Simulation summary

RPBE predicts that rhombohedral Ag2ClI in R-3m, no. 166 has a harmonic mean of the directional hole effective masses of 0.529 mₑ.
r2SCAN gives tetragonal Pd2GeSi in P4mm, no. 99 (+0.75% [110]/[001] shear strain) an avg. NN distance r_NN of 2.496 Å, a shortest center-to-vertex distance in the Ge coordination polyhedron of 2.487 Å and a largest Ge–ligand distance in the first coordination shell of 2.604 Å.
PBEsol predicts that tetragonal HgSnPb2Te4 in P4/mmm, no. 123 has a mean atomic volume of 31 Å3/atom.
When GeS2 (I-42d) is measured, the volume is 22.88 Å³/atom (diffraction). MACE-MPA-0 (machine-learned potential) gives trigonal GeS2 (germanium(IV) sulfide) in P3221, no. 154 a mean atomic volume of 24 Å3/atom.
LDA gives rhombohedral InSc4N5 in R-3m, no. 166 (-1% axial strain in the [11-20] direction) a c-axis length of 38.60 Å, a volumetric mass density of 5.442 g/cm^3, an avg. NN distance r_NN of 2.217 Å, a shortest center-to-vertex distance in the Sc coordination polyhedron of 2.198 Å, a largest Sc–ligand distance in the first coordination shell of 2.242 Å and a mean transverse strain ε_trans of 0.217 %.
PBE gives monoclinic Ni2Co4Hf3Si6 in C2/m, no. 12 (remark: doubtful: it includes the strain energy of another functional's geometry) an E_form of -0.7 eV atom⁻¹.
PBE predicts that rhombohedral SnMg2SiO6 in R3, no. 146 (biaxially strained by +3% in the (0001) plane) (remark: doubtful) has a harmonic mean of the directional hole effective masses of 2.485 mₑ.
In experiments on TiLa2MgO6 (P21/c), the volume is 12.10 Å³/atom (diffraction). PBEsol predicts that tetragonal TiLa2MgO6 in P4/mmm, no. 123 has a mean atomic volume of 12 Å3/atom.